First-principles data

SnPb3O4 [#107]; MACE-MPA-0 (machine-learned potential) (remark: without LO-TO splitting); highest Γ-point phonon frequency: 441 cm-1
SrBe2P2 [#139]; HSE06 (remark: without LO-TO splitting); highest Γ-point phonon frequency: 597 cm-1
TiN [P-6m2]; PBEsol (remark: without LO-TO splitting); highest Γ-point phonon frequency: 525 cm-1
K2CdSnS4 [#82], 2 GPa; r2SCAN (remark: without LO-TO splitting); highest Γ-point phonon frequency: 368 cm-1
Hf3TaC [#221]; PBEsol (remark: without LO-TO splitting); highest Γ-point phonon frequency: 562 cm-1
Pb3SnSe4 [#123]; r2SCAN (remark: without LO-TO splitting); highest Γ-point phonon frequency: 142 cm-1
Ca3AlO [#221], uniaxial strain ε = -1% along [110]; MACE-MPA-0 (machine-learned potential) (remark: without LO-TO splitting); highest Γ-point phonon frequency: 266 cm-1
ordered BaTeSe0.5S0.5 [#1], ε_biax = +2.4% in the (001) plane, all other strains zero; HSE06 (remark: without LO-TO splitting); highest Γ-point phonon frequency: 314 cm-1
ordered Mg0.5Zn0.5Te [#122], +1% biaxial strain parallel to (110); r2SCAN (remark: without LO-TO splitting); highest Γ-point phonon frequency: 257 cm-1
NbRuSi [#187]; PET-OMAD-S (machine-learned potential) (remark: without LO-TO splitting); highest Γ-point phonon frequency: 372 cm-1
FrTl2TaO4 [#121]; r2SCAN (remark: without LO-TO splitting); highest Γ-point phonon frequency: 824 cm-1
AuZnGe [#216]; AM05 (remark: without LO-TO splitting); highest Γ-point phonon frequency: 157 cm-1
ordered Sc0.5Al0.5N [#160], ε_biax = +3% in the (0001) plane, all other strains zero; r2SCAN (remark: without LO-TO splitting); highest Γ-point phonon frequency: 666 cm-1
Cs2LiAlCl6 [#225], 1 GPa; PBEsol (remark: without LO-TO splitting); highest Γ-point phonon frequency: 346 cm-1
ε1-tricopper germanide, uniaxial strain ε = -0.5% along [001]; PBEsol (remark: without LO-TO splitting); highest Γ-point phonon frequency: 244 cm-1
zircon-type scandium orthovanadate, 4 GPa; HSE06 (remark: without LO-TO splitting); highest Γ-point phonon frequency: 984 cm-1 [measured: ScVO4 (I41/amd) at ambient pressure: highest zone-centre phonon = 914.2 cm⁻¹ (powder, Raman)]
CaBi2ZrO6 [R3], at 6 GPa; PBEsol (remark: without LO-TO splitting); highest Γ-point phonon frequency: 660 cm-1
Al3Co2 [P-3m1]; PET-OMat-S (machine-learned potential) (remark: without LO-TO splitting); highest Γ-point phonon frequency: 375 cm-1
In3GaSe2S2 [R3m], -1.5% uniaxial strain along [11-20]; rVV10 (remark: without LO-TO splitting); highest Γ-point phonon frequency: 273 cm-1
CuAu-ordered copper gallium ditelluride; HSE06 (remark: without LO-TO splitting); highest Γ-point phonon frequency: 229 cm-1
SrAuNiZn [#160]; PBEsol (remark: without LO-TO splitting); highest Γ-point phonon frequency: 210 cm-1
Nb7Ge [#200]; HSE06 (remark: without LO-TO splitting); highest Γ-point phonon frequency: 272 cm-1
WMn2Pt [#123], +1.6% [110] uniaxial strain, lateral dimensions fixed; PET-OMat-S (machine-learned potential) (remark: without LO-TO splitting); highest Γ-point phonon frequency: 238 cm-1
ZrP2O6F2 [P-3m1], +2% biaxial strain in the (0001) plane; SevenNet-0+D3(BJ) (machine-learned potential) (remark: without LO-TO splitting); highest Γ-point phonon frequency: 1065 cm-1